Calculated properties

At the DFT (LDA) level, a sheet of GeBi2Se2Te2 (remark: doubtful) shows a valence band maximum below the vacuum level of 5.36 eV.
At the SevenNet-l3i5 (machine-learned potential) level, CuPbAlAs2 [Pmmm, orthorhombic] shows a ΔH_f of 0.15 eV atom⁻¹.
According to DFT-PBE, Ca2TiSnO6 [P4/mmm] has an atomic volume of 12.6 A^3/atom.
At the rigid-ion Morse (force field) level, tetragonal BaTiO3 [P4mm, tetragonal] ((001) plane strained biaxially by -0.75%) (remark: doubtful) shows an atomic volume of 12.7 A^3/atom. Measurements on unstrained BaTiO3 (P4mm) find a volume of 12.85 Å³/atom (diffraction).
At the DFT-PBEsol level, ordered Ge0.5SiSn0.5C [P3m1, trigonal] shows an electronic density of states near the Fermi level (within about 0.4 eV) of 0.135 states/eV per atom.
According to PW91, LiMg2Ag [Fm-3m] (-0.75% uniaxial strain along [111]) has an electronic density of states near the Fermi level (within about 0.2 eV) of 0.342 states/eV per atom, an average band velocity magnitude at E_F of 10.35 10⁵ m/s, an E_strain of 0.366 meV per atom and a tension-positive uniaxial stress of -0.735 GPa.
At the DFT-PBE level, ordered ZrS1.75Se0.25 [R3m, rhombohedral] shows an effective mass of electrons of 0.29 m_0.
At the DFT-PBE level, TaWTiN3 [Cm, monoclinic] ([010] axis strained by +1%, remaining dimensions unchanged) (remark: doubtful) shows an electronic density of states near the Fermi level (within about 0.2 eV) of 0.097 states/eV per atom.
According to DFT-PBE, NiSe [Fm-3m, cubic] ((001) plane strained biaxially by +1.5%) has an electronic density of states near the Fermi level (within about 0.2 eV) of 0.806 states/eV per atom, an average band velocity magnitude at E_F of 6.522 10⁵ m/s, an E_strain of 5.331 meV per atom and a mean in-plane stress (negative in compression) of 3.299 GPa.
At the GFN1-xTB (tight binding) level, Ti2AlO4 [Fd-3m] (at 3 GPa) shows an atomic volume of 9.2 A^3/atom.
At the PET-MAD-S 1.6 (machine-learned potential) level, ordered CsPbCl1.5Br1.5 [Pmmm, orthorhombic] shows an atomic volume of 39.2 A^3/atom.
According to DFT-PBE, Ba2OI2 [Cmmm] has a cell parameter a of 6.194 Å, a lattice parameter b of 15.10 Å, a c-axis length of 3.905 Å, a ρ of 4.952 g/cm³ and a mean nearest-neighbor separation of 3.075 Å.